DFT results

BaNi₃O₆ (C2/m, no. 12), temperature: 300
functional: r2SCAN meta-GGA
remark: without scattering by spins
lattice contribution to the thermal conductivity at room temperature, maximized over direction (Boltzmann equation, r2SCAN functional): 18.77 W m⁻¹ K⁻¹
isotope-pure κph at room temperature, averaged over directions (BTE, r2SCAN): 14.09 W m⁻¹ K⁻¹
aa component of the lattice thermal conductivity tensor at room temperature (BTE with r2SCAN force constants): 18.76 W m⁻¹ K⁻¹
r2SCAN lattice thermal conductivity κL in the b direction at room temperature from the phonon Boltzmann equation: 16.80 W m⁻¹ K⁻¹
κL,c(300 K) from DFT (r2SCAN) + phonon BTE: 6.54 W m⁻¹ K⁻¹

MgGa₂GeN₄ (Pmn2₁, no. 31), temperature: 300
functional: r2SCAN meta-GGA
lattice contribution to the thermal conductivity at room temperature, maximized over direction (Boltzmann equation, r2SCAN functional): 97.59 W m⁻¹ K⁻¹
isotope-pure κph at room temperature, averaged over directions (BTE, r2SCAN): 100.36 W m⁻¹ K⁻¹
four-phonon (4ph) share of scattering among the phonons responsible for heat transport at room temperature from the Peierls–Boltzmann equation in r2SCAN: 2.5 %
cutoff MFP giving half of the total lattice thermal conductivity at room temperature by the BTE with the r2SCAN meta-GGA: 470.3 nm
aa component of the lattice thermal conductivity tensor at room temperature (BTE with r2SCAN force constants): 92.17 W m⁻¹ K⁻¹
r2SCAN lattice thermal conductivity κL in the b direction at room temperature from the phonon Boltzmann equation: 89.89 W m⁻¹ K⁻¹

CaTiVCo₂Sb₃ (P3m1, no. 156), temperature: 300
functional: r2SCAN meta-GGA
lattice contribution to the thermal conductivity at room temperature, maximized over direction (Boltzmann equation, r2SCAN functional): 8.89 W m⁻¹ K⁻¹
isotope-pure κph at room temperature, averaged over directions (BTE, r2SCAN): 7.42 W m⁻¹ K⁻¹
four-phonon (4ph) share of scattering among the phonons responsible for heat transport at room temperature from the Peierls–Boltzmann equation in r2SCAN: 4.5 %
cutoff MFP giving half of the total lattice thermal conductivity at room temperature by the BTE with the r2SCAN meta-GGA: 50.6 nm
aa component of the lattice thermal conductivity tensor at room temperature (BTE with r2SCAN force constants): 8.89 W m⁻¹ K⁻¹
r2SCAN lattice thermal conductivity κL in the b direction at room temperature from the phonon Boltzmann equation: 8.89 W m⁻¹ K⁻¹

K2CdZnP2 (Pmma), temperature: 300
functional: r²SCAN+rVV10
lattice contribution to the thermal conductivity at room temperature, maximized over direction (Boltzmann equation, r2SCAN functional): 3.52 W m⁻¹ K⁻¹
isotope-pure κph at room temperature, averaged over directions (BTE, r2SCAN): 2.68 W m⁻¹ K⁻¹
four-phonon (4ph) share of scattering among the phonons responsible for heat transport at room temperature from the Peierls–Boltzmann equation in r2SCAN: 18.9 %
cutoff MFP giving half of the total lattice thermal conductivity at room temperature by the BTE with the r2SCAN meta-GGA: 19.0 nm
aa component of the lattice thermal conductivity tensor at room temperature (BTE with r2SCAN force constants): 1.22 W m⁻¹ K⁻¹
r2SCAN lattice thermal conductivity κL in the b direction at room temperature from the phonon Boltzmann equation: 3.52 W m⁻¹ K⁻¹

GaAl₂As₃ (Imm2, no. 44), temperature: 300
functional: r2SCAN meta-GGA
lattice contribution to the thermal conductivity at room temperature, maximized over direction (Boltzmann equation, r2SCAN functional): 49.03 W m⁻¹ K⁻¹
isotope-pure κph at room temperature, averaged over directions (BTE, r2SCAN): 45.78 W m⁻¹ K⁻¹
four-phonon (4ph) share of scattering among the phonons responsible for heat transport at room temperature from the Peierls–Boltzmann equation in r2SCAN: 9.8 %
cutoff MFP giving half of the total lattice thermal conductivity at room temperature by the BTE with the r2SCAN meta-GGA: 353.9 nm
aa component of the lattice thermal conductivity tensor at room temperature (BTE with r2SCAN force constants): 49.03 W m⁻¹ K⁻¹
r2SCAN lattice thermal conductivity κL in the b direction at room temperature from the phonon Boltzmann equation: 42.87 W m⁻¹ K⁻¹

Zn₃GaO₃N (P3m1, no. 156), temperature: 300
functional: r2SCAN meta-GGA
lattice contribution to the thermal conductivity at room temperature, maximized over direction (Boltzmann equation, r2SCAN functional): 47.96 W m⁻¹ K⁻¹
isotope-pure κph at room temperature, averaged over directions (BTE, r2SCAN): 47.14 W m⁻¹ K⁻¹
four-phonon (4ph) share of scattering among the phonons responsible for heat transport at room temperature from the Peierls–Boltzmann equation in r2SCAN: 9.9 %
cutoff MFP giving half of the total lattice thermal conductivity at room temperature by the BTE with the r2SCAN meta-GGA: 157.7 nm
aa component of the lattice thermal conductivity tensor at room temperature (BTE with r2SCAN force constants): 47.96 W m⁻¹ K⁻¹
r2SCAN lattice thermal conductivity κL in the b direction at room temperature from the phonon Boltzmann equation: 47.96 W m⁻¹ K⁻¹

ZrSiO₄ (I4₁/amd, no. 141), temperature: 300
functional: r2SCAN meta-GGA
lattice contribution to the thermal conductivity at room temperature, maximized over direction (Boltzmann equation, r2SCAN functional): 24.18 W m⁻¹ K⁻¹
isotope-pure κph at room temperature, averaged over directions (BTE, r2SCAN): 21.96 W m⁻¹ K⁻¹
four-phonon (4ph) share of scattering among the phonons responsible for heat transport at room temperature from the Peierls–Boltzmann equation in r2SCAN: 4.0 %
cutoff MFP giving half of the total lattice thermal conductivity at room temperature by the BTE with the r2SCAN meta-GGA: 54.3 nm
aa component of the lattice thermal conductivity tensor at room temperature (BTE with r2SCAN force constants): 20.22 W m⁻¹ K⁻¹
r2SCAN lattice thermal conductivity κL in the b direction at room temperature from the phonon Boltzmann equation: 20.22 W m⁻¹ K⁻¹
experiment: thermal conductivity = 0.0401 W/(cm K) (zircon, single crystal, in the basal plane, 318.7 K, natural crystal with some impurity)

WBSe₃ (P3m1, no. 156), temperature: 300
functional: r²SCAN+rVV10
lattice contribution to the thermal conductivity at room temperature, maximized over direction (Boltzmann equation, r2SCAN functional): 75.84 W m⁻¹ K⁻¹
isotope-pure κph at room temperature, averaged over directions (BTE, r2SCAN): 74.27 W m⁻¹ K⁻¹
four-phonon (4ph) share of scattering among the phonons responsible for heat transport at room temperature from the Peierls–Boltzmann equation in r2SCAN: 2.8 %
cutoff MFP giving half of the total lattice thermal conductivity at room temperature by the BTE with the r2SCAN meta-GGA: 158.2 nm
aa component of the lattice thermal conductivity tensor at room temperature (BTE with r2SCAN force constants): 75.84 W m⁻¹ K⁻¹
r2SCAN lattice thermal conductivity κL in the b direction at room temperature from the phonon Boltzmann equation: 75.84 W m⁻¹ K⁻¹

BeZn₂SiAsPSe₂ (Pmm2, no. 25), temperature: 300
functional: r2SCAN meta-GGA
lattice contribution to the thermal conductivity at room temperature, maximized over direction (Boltzmann equation, r2SCAN functional): 24.75 W m⁻¹ K⁻¹
isotope-pure κph at room temperature, averaged over directions (BTE, r2SCAN): 22.32 W m⁻¹ K⁻¹
four-phonon (4ph) share of scattering among the phonons responsible for heat transport at room temperature from the Peierls–Boltzmann equation in r2SCAN: 7.6 %
cutoff MFP giving half of the total lattice thermal conductivity at room temperature by the BTE with the r2SCAN meta-GGA: 153.5 nm
aa component of the lattice thermal conductivity tensor at room temperature (BTE with r2SCAN force constants): 23.55 W m⁻¹ K⁻¹
r2SCAN lattice thermal conductivity κL in the b direction at room temperature from the phonon Boltzmann equation: 24.75 W m⁻¹ K⁻¹

orthorhombic CrVO₄ (Cmcm, no. 63), temperature: 300
functional: r2SCAN meta-GGA
remark: without scattering by spins
lattice contribution to the thermal conductivity at room temperature, maximized over direction (Boltzmann equation, r2SCAN functional): 28.55 W m⁻¹ K⁻¹
isotope-pure κph at room temperature, averaged over directions (BTE, r2SCAN): 27.73 W m⁻¹ K⁻¹
aa component of the lattice thermal conductivity tensor at room temperature (BTE with r2SCAN force constants): 28.55 W m⁻¹ K⁻¹
r2SCAN lattice thermal conductivity κL in the b direction at room temperature from the phonon Boltzmann equation: 26.08 W m⁻¹ K⁻¹
κL,c(300 K) from DFT (r2SCAN) + phonon BTE: 28.15 W m⁻¹ K⁻¹

rocksalt YN
functional: r2SCAN meta-GGA
lattice contribution to the thermal conductivity at room temperature, maximized over direction (Boltzmann equation, r2SCAN functional): 21.22 W m⁻¹ K⁻¹

MgCoCrS4 (Imma), temperature: 300
functional: r2SCAN meta-GGA
remark: without scattering by spins
lattice contribution to the thermal conductivity at room temperature, maximized over direction (Boltzmann equation, r2SCAN functional): 19.96 W m⁻¹ K⁻¹
isotope-pure κph at room temperature, averaged over directions (BTE, r2SCAN): 20.00 W m⁻¹ K⁻¹
aa component of the lattice thermal conductivity tensor at room temperature (BTE with r2SCAN force constants): 19.94 W m⁻¹ K⁻¹
r2SCAN lattice thermal conductivity κL in the b direction at room temperature from the phonon Boltzmann equation: 19.96 W m⁻¹ K⁻¹
κL,c(300 K) from DFT (r2SCAN) + phonon BTE: 19.18 W m⁻¹ K⁻¹

Cs₃CuSi₄ (Pmmn, no. 59), temperature: 300
functional: r2SCAN meta-GGA
lattice contribution to the thermal conductivity at room temperature, maximized over direction (Boltzmann equation, r2SCAN functional): 1.45 W m⁻¹ K⁻¹
isotope-pure κph at room temperature, averaged over directions (BTE, r2SCAN): 0.79 W m⁻¹ K⁻¹
four-phonon (4ph) share of scattering among the phonons responsible for heat transport at room temperature from the Peierls–Boltzmann equation in r2SCAN: 14.2 %
cutoff MFP giving half of the total lattice thermal conductivity at room temperature by the BTE with the r2SCAN meta-GGA: 5.1 nm
aa component of the lattice thermal conductivity tensor at room temperature (BTE with r2SCAN force constants): 0.50 W m⁻¹ K⁻¹
r2SCAN lattice thermal conductivity κL in the b direction at room temperature from the phonon Boltzmann equation: 0.38 W m⁻¹ K⁻¹

ordered Mg₀.₃₇₅Cd₀.₆₂₅Se₂ (P1, no. 1), temperature: 300
functional: r²SCAN+rVV10
lattice contribution to the thermal conductivity at room temperature, maximized over direction (Boltzmann equation, r2SCAN functional): 1.54 W m⁻¹ K⁻¹
isotope-pure κph at room temperature, averaged over directions (BTE, r2SCAN): 1.46 W m⁻¹ K⁻¹
four-phonon (4ph) share of scattering among the phonons responsible for heat transport at room temperature from the Peierls–Boltzmann equation in r2SCAN: 7.1 %
cutoff MFP giving half of the total lattice thermal conductivity at room temperature by the BTE with the r2SCAN meta-GGA: 43.3 nm
aa component of the lattice thermal conductivity tensor at room temperature (BTE with r2SCAN force constants): 1.37 W m⁻¹ K⁻¹
r2SCAN lattice thermal conductivity κL in the b direction at room temperature from the phonon Boltzmann equation: 1.45 W m⁻¹ K⁻¹

2H delafossite CuAlO₂, temperature: 300, grain: 20
functional: r2SCAN meta-GGA
lattice contribution to the thermal conductivity at room temperature, maximized over direction (Boltzmann equation, r2SCAN functional): 78.87 W m⁻¹ K⁻¹
isotope-pure κph at room temperature, averaged over directions (BTE, r2SCAN): 64.14 W m⁻¹ K⁻¹
four-phonon (4ph) share of scattering among the phonons responsible for heat transport at room temperature from the Peierls–Boltzmann equation in r2SCAN: 7.9 %
cutoff MFP giving half of the total lattice thermal conductivity at room temperature by the BTE with the r2SCAN meta-GGA: 74.2 nm
aa component of the lattice thermal conductivity tensor at room temperature (BTE with r2SCAN force constants): 55.28 W m⁻¹ K⁻¹
r2SCAN lattice thermal conductivity κL in the b direction at room temperature from the phonon Boltzmann equation: 55.28 W m⁻¹ K⁻¹
experiment: CuAlO2 (delafossite, R-3m): thermal conductivity = 3.5 W/(m K) (298 K, bulk material)

half-Heusler TiNiSn (F-43m)
functional: r2SCAN meta-GGA
lattice contribution to the thermal conductivity at room temperature, maximized over direction (Boltzmann equation, r2SCAN functional): 17.70 W m⁻¹ K⁻¹
isotope-pure κph at room temperature, averaged over directions (BTE, r2SCAN): 18.71 W m⁻¹ K⁻¹
four-phonon (4ph) share of scattering among the phonons responsible for heat transport at room temperature from the Peierls–Boltzmann equation in r2SCAN: 3.2 %
cutoff MFP giving half of the total lattice thermal conductivity at room temperature by the BTE with the r2SCAN meta-GGA: 102.9 nm
aa component of the lattice thermal conductivity tensor at room temperature (BTE with r2SCAN force constants): 17.70 W m⁻¹ K⁻¹
r2SCAN lattice thermal conductivity κL in the b direction at room temperature from the phonon Boltzmann equation: 17.70 W m⁻¹ K⁻¹
experiment: thermal conductivity = 9 W/(m K) (half-Heusler, polycrystal, 298 K, approximate, total)

Sn₂IrO₆ (P4₂/mnm, no. 136), temperature: 300
functional: r2SCAN meta-GGA
remark: without scattering by spins
lattice contribution to the thermal conductivity at room temperature, maximized over direction (Boltzmann equation, r2SCAN functional): 42.50 W m⁻¹ K⁻¹
isotope-pure κph at room temperature, averaged over directions (BTE, r2SCAN): 35.88 W m⁻¹ K⁻¹
aa component of the lattice thermal conductivity tensor at room temperature (BTE with r2SCAN force constants): 30.34 W m⁻¹ K⁻¹
r2SCAN lattice thermal conductivity κL in the b direction at room temperature from the phonon Boltzmann equation: 30.34 W m⁻¹ K⁻¹
κL,c(300 K) from DFT (r2SCAN) + phonon BTE: 42.50 W m⁻¹ K⁻¹

Be₂SiO₄ (Pmn2₁, no. 31)
functional: r2SCAN meta-GGA
lattice contribution to the thermal conductivity at room temperature, maximized over direction (Boltzmann equation, r2SCAN functional): 86.87 W m⁻¹ K⁻¹

ordered W₀.₅Mo₀.₅I₂ (Cmc2₁, no. 36), temperature: 300
functional: r²SCAN+rVV10
lattice contribution to the thermal conductivity at room temperature, maximized over direction (Boltzmann equation, r2SCAN functional): 0.89 W m⁻¹ K⁻¹
isotope-pure κph at room temperature, averaged over directions (BTE, r2SCAN): 0.70 W m⁻¹ K⁻¹
four-phonon (4ph) share of scattering among the phonons responsible for heat transport at room temperature from the Peierls–Boltzmann equation in r2SCAN: 8.6 %
cutoff MFP giving half of the total lattice thermal conductivity at room temperature by the BTE with the r2SCAN meta-GGA: 52.9 nm
aa component of the lattice thermal conductivity tensor at room temperature (BTE with r2SCAN force constants): 0.40 W m⁻¹ K⁻¹
r2SCAN lattice thermal conductivity κL in the b direction at room temperature from the phonon Boltzmann equation: 0.83 W m⁻¹ K⁻¹

Ca₃CdO₄ (I4/mmm, no. 139), temperature: 300
functional: r2SCAN meta-GGA
lattice contribution to the thermal conductivity at room temperature, maximized over direction (Boltzmann equation, r2SCAN functional): 12.85 W m⁻¹ K⁻¹
isotope-pure κph at room temperature, averaged over directions (BTE, r2SCAN): 12.87 W m⁻¹ K⁻¹
four-phonon (4ph) share of scattering among the phonons responsible for heat transport at room temperature from the Peierls–Boltzmann equation in r2SCAN: 10.0 %
cutoff MFP giving half of the total lattice thermal conductivity at room temperature by the BTE with the r2SCAN meta-GGA: 354.0 nm
aa component of the lattice thermal conductivity tensor at room temperature (BTE with r2SCAN force constants): 12.85 W m⁻¹ K⁻¹
r2SCAN lattice thermal conductivity κL in the b direction at room temperature from the phonon Boltzmann equation: 12.85 W m⁻¹ K⁻¹

Ge₉O₃N₁₀ (P6₃, no. 173)
functional: r2SCAN meta-GGA
lattice contribution to the thermal conductivity at room temperature, maximized over direction (Boltzmann equation, r2SCAN functional): 42.93 W m⁻¹ K⁻¹

calcite-type ScBO3 (R-3c), temperature: 300
functional: r2SCAN meta-GGA
lattice contribution to the thermal conductivity at room temperature, maximized over direction (Boltzmann equation, r2SCAN functional): 18.31 W m⁻¹ K⁻¹
isotope-pure κph at room temperature, averaged over directions (BTE, r2SCAN): 18.11 W m⁻¹ K⁻¹
four-phonon (4ph) share of scattering among the phonons responsible for heat transport at room temperature from the Peierls–Boltzmann equation in r2SCAN: 4.8 %
cutoff MFP giving half of the total lattice thermal conductivity at room temperature by the BTE with the r2SCAN meta-GGA: 33.0 nm
aa component of the lattice thermal conductivity tensor at room temperature (BTE with r2SCAN force constants): 18.31 W m⁻¹ K⁻¹
r2SCAN lattice thermal conductivity κL in the b direction at room temperature from the phonon Boltzmann equation: 18.31 W m⁻¹ K⁻¹
experiment: thermal conductivity = 23 W/(m K) (along c, 300 K, absolute steady-state longitudinal heat flow)

sulvanite-type Cu3VTe4 (P-43m), temperature: 300
functional: r2SCAN meta-GGA
lattice contribution to the thermal conductivity at room temperature, maximized over direction (Boltzmann equation, r2SCAN functional): 6.44 W m⁻¹ K⁻¹
isotope-pure κph at room temperature, averaged over directions (BTE, r2SCAN): 6.59 W m⁻¹ K⁻¹
four-phonon (4ph) share of scattering among the phonons responsible for heat transport at room temperature from the Peierls–Boltzmann equation in r2SCAN: 12.1 %
cutoff MFP giving half of the total lattice thermal conductivity at room temperature by the BTE with the r2SCAN meta-GGA: 100.6 nm
aa component of the lattice thermal conductivity tensor at room temperature (BTE with r2SCAN force constants): 6.44 W m⁻¹ K⁻¹
r2SCAN lattice thermal conductivity κL in the b direction at room temperature from the phonon Boltzmann equation: 6.44 W m⁻¹ K⁻¹

CuAu-ordered Ga₀.₅Al₀.₅N, temperature: 300
functional: r2SCAN meta-GGA
lattice contribution to the thermal conductivity at room temperature, maximized over direction (Boltzmann equation, r2SCAN functional): 158.46 W m⁻¹ K⁻¹
isotope-pure κph at room temperature, averaged over directions (BTE, r2SCAN): 154.73 W m⁻¹ K⁻¹
four-phonon (4ph) share of scattering among the phonons responsible for heat transport at room temperature from the Peierls–Boltzmann equation in r2SCAN: 2.0 %
cutoff MFP giving half of the total lattice thermal conductivity at room temperature by the BTE with the r2SCAN meta-GGA: 325.6 nm
aa component of the lattice thermal conductivity tensor at room temperature (BTE with r2SCAN force constants): 158.46 W m⁻¹ K⁻¹
r2SCAN lattice thermal conductivity κL in the b direction at room temperature from the phonon Boltzmann equation: 158.46 W m⁻¹ K⁻¹